Computed values

compound  symmetry  case  method  atomic volume [Å³ per atom]  experiment
rhombohedral TiWGe (titanium tungsten germanide)  R3m  -  r2SCAN+rVV10  15.8  -
wurtzite AgBr  P63mc  -  PBEsol  28.9  AgBr (Fm-3m): volume = 24.04 Å³/atom (diffraction)
B1 PbSe  -  (111)-plane biaxial strain: -0.5%  SCAN  28.9  unstrained PbSe (Fm-3m): volume = 28.67 Å³/atom (298 K, diffraction)
AlSb  F-43m  -  PBE+SOC  30.3  volume = 28.86 Å³/atom (diffraction)
ScInN2  P4/nmm  2 + 2 superlattice  PBEsol  11.9  -
tetragonal ordered W₀.₅Mo₂.₅Pt  P4̄m2  -  PET-OMat-S (machine-learned potential)  15.7  -
Ti2AlC MAX phase  P63/mmc  -1.5% biaxial strain in the (0001) plane  PBEsol  13.3  -
cubic K₂NaRhF₆ (potassium sodium rhodium fluoride)  Fm3̄m  -  CHGNet 0.3.0 (machine-learned potential)  15.4  volume = 14.62 Å³/atom (diffraction)
tetragonal BGeLiO₄  I4̄  under 3 GPa pressure  rev-vdW-DF2  9.9  BGeLiO4 (I-4) at ambient pressure: volume = 9.99 Å³/atom (diffraction)
tetragonal ordered SnTe₀.₅Se₀.₅  P4/mmm  -  PBEsol  28.7  -
cubic Au₂S (gold sulfide)  Pn3̄m  -  WC  24.3  volume = 21.09 Å³/atom (diffraction)
tetragonal LaRh₂Si₂ (lanthanum rhodium silicide)  I4/mmm  -  PET-OMAD-S (machine-learned potential)  17.1  -
hexagonal ScAgO₂ (scandium silver oxide)  P6₃/mmc  -  PET-OMAD-S (machine-learned potential)  13.5  -
trigonal intermetallic RuIrAgTi  P3m1  -  LDA  14.5  -
rhombohedral BaO₃Ti  -  -  PET-OMAD-S+D3(BJ) (machine-learned potential)  12.4  volume = 12.84 Å³/atom (diffraction)
trigonal ordered Ga₀.₅Al₀.₅N  P3m1  -  SCAN  10.9  -